When HfZrO4 [P21/c] is calculated with r²SCAN+rVV10, the V/N is 12.6 Å³ per atom. We ran r²SCAN+U on CaV3O8 [P-1] and found that its V/N is 12.6 Å³ per atom. We ran r²SCAN on monoclinic BaCrO₆Te [C2, no. 5] and found that its V/N is 14.8 Å³ per atom. We ran HSE on wurtzite-derived Mg₂N₃P and found that its V/N is 10.8 Å³ per atom. Experimentally, it has a volume of 10.87 Å³/atom (diffraction). When Sc2SnTe [Cmcm] is calculated with r²SCAN, the V/N is 24.6 Å³ per atom. When monoclinic AgClF [C2/c, no. 15] is calculated with HSE, the V/N is 20.8 Å³ per atom. We ran r²SCAN+rVV10 on tetragonal AsInS₄ [I4̄, no. 82] and found that its V/N is 25.3 Å³ per atom. When Ti5Ga3O [P63/mcm] is calculated with GGA-PBEsol, the V/N is 14.1 Å³ per atom. When orthorhombic O₅TaV [Pnma, no. 62] is calculated with r²SCAN+rVV10, the V/N is 16.3 Å³ per atom. In the lab, it shows a volume of 16.19 Å³/atom (diffraction). We ran r²SCAN+rVV10 on rhombohedral SiTe [R3m, no. 160] and found that its V/N is 24.8 Å³ per atom. When PbBiVO5 [P-1] is calculated with HSE, the V/N is 17.0 Å³ per atom. We ran HSE on rhombohedral B₂Ba₂MgO₆ [R3̄m, no. 166] and found that its V/N is 12.5 Å³ per atom. When it is measured, the volume is 12.38 Å³/atom (diffraction). When cubic MgNd₆S₈ [Fm3̄m, no. 225] is calculated with r²SCAN+rVV10, the V/N is 24.6 Å³ per atom. When trigonal Cd₂Na₇ [P3̄m1, no. 164] is calculated with r²SCAN+rVV10, the V/N is 29.5 Å³ per atom. We ran r²SCAN+U on monoclinic O₅TaW [C2/c, no. 15] and found that its V/N is 12.2 Å³ per atom. We ran r²SCAN on tetragonal Co₃Ga₂Mn₃ [P4̄m2, no. 115] and found that its V/N is 12.1 Å³ per atom.